First-principles data

AuTaN2 in R-3m; r²SCAN; electron effective mass m* 0.32 mₑ
SnO2 in P6322; HSE06@PBE; calculated smallest direct gap 3.802 eV; vs expt.: SnO2 (rutile, P42/mnm): band gap 3.5 eV
Sc2InGaO6 in P-3m1; vdW-DF-C09; hole effective mass mh* harmonically averaged over directions 0.640 mₑ
SnGeSi2O8 in Cmm2; GGA-PBE (remark: doubtful: it includes the strain energy of another functional's geometry); formation energy from the elements -1.98 eV atom⁻¹
TiTaCo3Al3 in R-3m; GGA-PBEsol; formation energy from the elements -0.26 eV atom⁻¹
HfWC2 in R-3m, (11-20) in-plane biaxial strain of +2.4%; GGA-PBE; volume per atom 11.7 Å³ per atom
CaCeRu2O6 in R32, at p = 2 GPa; GGA-PBEsol; electronic DOS in a window of about ±0.2 eV centered on the Fermi energy 0.613 states/eV per atom; spin polarization near EF -50.00 %; highest spin moment of any atom 0.735 μB
Ge2PBr, sheet, +2.4% uniaxial strain along a shortest lattice vector; DFT-LDA; IP 5.78 eV
SnSiO4 in P21; GGA-PBE; volume per atom 18.2 Å³ per atom
VBC in P-6m2, (11-20) in-plane biaxial strain of +2.4%; MACE-MPA-0 (machine-learned potential); strain-induced change in total energy 13.93 meV per atom; average in-plane stress (tensile positive) 11.72 GPa
Sr2FeMoO6 in Fm-3m; GGA-PBEsol; calculated energy band gap 0.00 eV; vs expt.: Sr2FeMoO6 (double perovskite, P4/mmm): band gap 0 eV (metallic, no gap)
InGaBP3 in P3m1; PET-OMAD-S (machine-learned potential); bulk modulus K 85 GPa
BN in P-6m2; TASK; calculated energy band gap 5.87 eV; vs expt.: optical gap 6.04 eV (deep-UV cryogenic micro-photoluminescence of the exciton)
InGaSb2 in P3m1; PET-OMat-S (machine-learned potential); Hill shear modulus 20.87 GPa; E_Hill 53.10 GPa; elastic constant C11 68.28 GPa; elastic constant C12 27.69 GPa; elastic constant C13 19.12 GPa; elastic constant C33 80.80 GPa
K3Re2OBr10 in I4/mmm, ε_[001] = -3%, uniaxial; GGA-PBEsol; highest spin moment of any atom 1.103 μB; strain-induced change in total energy 1.062 meV per atom; σ (uniaxial, tension positive) -0.392 GPa
TaAl2 in P6222, at p = 4 GPa; r²SCAN; electronic DOS in a window of about ±0.2 eV centered on the Fermi energy 0.593 states/eV per atom
MgZnO2 in P3m1; HSE06@PBE; calculated smallest direct gap 3.491 eV; vs expt.: MgZnO2 (alloy, P63mc): band gap 4.5 eV (film)
LaIn2N3 in P-3m1, P3m1 ordered phase, 17% dissimilar pairs; PBE+D4; calculated energy band gap 0.15 eV
Pb4FeRuTa2O12 in I4/mmm; r²SCAN; calculated energy band gap 0.00 eV
Mg4ZnO5 in R-3m; SevenNet-l3i5 (machine-learned potential); elastic constant C44 73.06 GPa; Poisson's ratio (Hill) 0.253; longitudinal acoustic velocity (polycrystalline average) 7.924 km s⁻¹; S-wave velocity of the polycrystalline material 4.554 km s⁻¹; Debye temperature derived from elastic moduli 704.8 K
GeSiC2 in R3m; optB88-vdW; hole effective mass mh* harmonically averaged over directions 0.434 mₑ
Si3As4 in P63/m; PET-OMat-S (machine-learned potential); bulk modulus K 49 GPa
WMo3SSe7, sheet, ε_biax = +2% in plane; GGA-PBE (remark: doubtful); electron affinity (EA) 4.22 eV
GaSe, sheet; GGA-PBEsol; IP 5.88 eV